Computed values

α-magnesium silver antimonide, temperature: 300
functional: r²SCAN+rVV10
lattice thermal conductivity along the c axis at 300 K (BTE, r2SCAN): 0.54 W/m·K
measured: thermal conductivity = 0.85 W/(m K) (300 K, less the electrons' part, fit to measured lattice thermal conductivity)

tetragonal zirconium germanate (ZrGeO4) in No. 141, temperature: 300
functional: DFT (r2SCAN)
lattice thermal conductivity along the c axis at 300 K (BTE, r2SCAN): 15.57 W/m·K

B3 beryllium telluride, temperature: 300
functional: DFT (r2SCAN)
lattice thermal conductivity along the c axis at 300 K (BTE, r2SCAN): 77.52 W/m·K

Zn2AuInSn2Te8 in P-4, temperature: 300
functional: DFT (r2SCAN)
lattice thermal conductivity along the c axis at 300 K (BTE, r2SCAN): 0.73 W/m·K

ilmenite magnesium metastannate, temperature: 300, grain: 20
functional: DFT (r2SCAN)
lattice thermal conductivity along the c axis at 300 K (BTE, r2SCAN): 13.62 W/m·K
measured: MgSnO3 (phase not stated): thermal conductivity = 0.0808 W/(cm K) (321.7 K, bulk density 5.18 g/cm3, water absorption 0.26%)

rhombohedral LiTaSe2 in No. 160, temperature: 300
functional: r²SCAN+rVV10
lattice thermal conductivity along the c axis at 300 K (BTE, r2SCAN): 2.83 W/m·K

2H-tungsten sulfoselenide, temperature: 300
functional: r²SCAN+rVV10
lattice thermal conductivity along the c axis at 300 K (BTE, r2SCAN): 3.24 W/m·K
isotope effect P = κ_pure/κ_nat − 1 on the lattice thermal conductivity at 300 K in vdW-corrected r2SCAN: 7.8 %

monoclinic aluminum orthoborate (AlBO3) in No. 12, temperature: 300
functional: DFT (r2SCAN)
lattice thermal conductivity along the c axis at 300 K (BTE, r2SCAN): 54.92 W/m·K

tetragonal CsVW2N6 in No. 88, temperature: 300
functional: DFT (r2SCAN)
lattice thermal conductivity along the c axis at 300 K (BTE, r2SCAN): 0.80 W/m·K

InGaN2 in I-42d, temperature: 300
functional: r²SCAN+rVV10
lattice thermal conductivity along the c axis at 300 K (BTE, r2SCAN): 61.74 W/m·K
isotope effect P = κ_pure/κ_nat − 1 on the lattice thermal conductivity at 300 K in vdW-corrected r2SCAN: 4.8 %

tetragonal YTaRu2Os2Sn2 in No. 115, temperature: 300
functional: DFT (r2SCAN)
lattice thermal conductivity along the c axis at 300 K (BTE, r2SCAN): 8.18 W/m·K
lattice thermal conductivity enhancement on isotopic purification at 300 K (r2SCAN): 6.3 %

cubic TaIrSi in No. 216, temperature: 300
functional: DFT (r2SCAN)
lattice thermal conductivity along the c axis at 300 K (BTE, r2SCAN): 49.43 W/m·K

tetragonal magnesium bismuthide (Mg3Bi2) in No. 122, temperature: 300
functional: DFT (r2SCAN)
lattice thermal conductivity along the c axis at 300 K (BTE, r2SCAN): 1.79 W/m·K
measured: Mg3Bi2 (P-3m1): thermal conductivity = 2.36 W/(m K) (in the basal plane, 300 K, less the electrons' part, PPMS thermal transport)

orthorhombic CuNbMoTe4 in No. 57, temperature: 300
functional: DFT (r2SCAN)
lattice thermal conductivity along the c axis at 300 K (BTE, r2SCAN): 10.22 W/m·K

monoclinic Ba3AlN3 in No. 14, temperature: 300
functional: DFT (r2SCAN)
lattice thermal conductivity along the c axis at 300 K (BTE, r2SCAN): 1.93 W/m·K

tetragonal Tl2InAlTe4 in No. 125, temperature: 300
functional: r²SCAN+rVV10
lattice thermal conductivity along the c axis at 300 K (BTE, r2SCAN): 0.68 W/m·K